DFT results

GW (G₀W₀@HSE06) run on KYHfTiO6 in F-43m, cubic, under 4 GPa pressure finished: calculated smallest direct gap = 4.366 eV
DFT-PBEsol run on V7Ag in Im-3m finished: bulk modulus = 193 GPa
HSE06+D3 run on C18H16O4S2 in P21/c, at 4 GPa finished: lattice parameter a = 11.38 angstrom, b-axis length = 8.035 angstrom, lattice parameter c = 7.431 angstrom, ρ_calc = 1.790 g/cc, avg. NN distance r_NN = 1.213 angstrom, shortest O nearest-neighbour distance = 1.346 angstrom; vs measured: C18H16O4S2 (P21/c): a = 12.164, b = 8.759, c = 7.875 Å (single crystal, 293 K, single-crystal diffraction, on the paper's own axes)
MACE-MPA-0 (machine-learned potential) run on InBAl2N4 in P3m1, trigonal finished: cell volume per atom = 11 Å3/atom
DFT-PBEsol run on Co2Pt2Cu3 in C2/m, -0.75% biaxial strain in the (001) plane finished: longest Cu–X distance (X = first-shell neighbor) = 2.791 angstrom, strain perpendicular to the (001) plane = 0.791 %
DFT (LDA) run on HfS in P63/mmc, hexagonal finished: Debye temperature from elastic constants = 413.6 K
DFT-PBEsol run on BaMnSb in P4/nmm, tetragonal (remark: not the ground state) finished: density of states within about 0.2 eV of the Fermi energy = 0.729 states/eV per atom, spin polarisation near the Fermi level = -80.78 %, maximum spin magnetic moment on a single atom = 3.635 Bohr magnetons, MAE per unit volume (positive for easy-axis anisotropy) = 0.583 MJ/m³, orbital magnetic moment μ_L of the most magnetic species = 0.043 Bohr magnetons
HSE06+D3 run on WSe2 in P-6m2, hexagonal, under 8 GPa pressure finished: cell volume per atom = 19 Å3/atom; vs measured: WSe2 (P63/mmc) at ambient pressure: volume 20.26 Å³/atom (diffraction)
DFT-PBEsol run on PtNi6Au in P4/mmm, tetragonal, biaxially strained by -1.5% in the (001) plane finished: strain perpendicular to the (001) plane = 1.816 %
DFT (LDA) run on Zr3Br2Cl4 in P3m1 (remark: doubtful: it includes the strain energy of another functional's geometry) finished: enthalpy of formation = -2.0 eV/atom
DFT-r2SCAN run on Al4V3C6 in R-3m, rhombohedral finished: ρ_calc = 4.175 g/cc, avg. NN distance r_NN = 1.997 angstrom, lattice parameter a = 3.171 angstrom, lattice parameter c = 45.61 angstrom, ⟨d_NN⟩ (V site, 6-fold coordination) = 2.168 angstrom
rVV10 run on C10H8Br2F2N2Pd in P-1, triclinic, under 0.5 GPa pressure finished: cell volume per atom = 12 Å3/atom
DFT-r2SCAN run on Hf2SnO in Cc finished: ⟨d_NN⟩ (Sn site, 2-fold coordination) = 3.081 angstrom
DFT-PBEsol run on HgHF in P4/nmm, tetragonal finished: enthalpy of formation = -0.4 eV/atom
DFT-HSE06 run on Nb2IrCo in R-3m, rhombohedral (remark: doubtful: the cell isn't fully relaxed) finished: total magnetic moment per atom = 0.1 μ_B/atom
HSE06+D3(BJ) run on TeO2Cl2 in Fdd2, orthorhombic finished: cell volume per atom = 24 Å3/atom
PET-OMat-S (machine-learned potential) run on W4Nb3ReSn4 in Amm2, orthorhombic finished: arithmetic mean of the Voigt and Reuss shear moduli = 47.89 GPa, polycrystalline Young's modulus (Hill) = 127.3 GPa, ν (Hill average) = 0.329, aggregate compressional wave velocity V_P = 4.015 km s⁻¹, transverse elastic wave velocity in the polycrystal = 2.027 km s⁻¹, Debye temperature from elastic constants = 249.7 K
DFT-r2SCAN run on Na3OsS4 in I4/mmm, tetragonal finished: cell volume per atom = 21 Å3/atom
HSE06@PBE run on TlPbI2Br in Pmmm, orthorhombic finished: calculated smallest direct gap = 1.950 eV
r2SCAN+D3(BJ)-ATM run on C6Cl4BrNO in P21, monoclinic finished: cell volume per atom = 18 Å3/atom
AM05 run on Pb4SnS3Se2 in I4/mmm finished: cell volume per atom = 27 Å3/atom
DFT-r2SCAN run on Ag3Rh3Ir6Al4 in Cm, at 4 GPa finished: density of states within about 0.4 eV of the Fermi energy = 0.794 states/eV per atom
LAK run on NbB12 in Fm-3m, cubic finished: calculated band gap = 0.0 eV
DFT-PBEsol run on V5Al in C2/m, monoclinic finished: Debye temperature from elastic constants = 414.1 K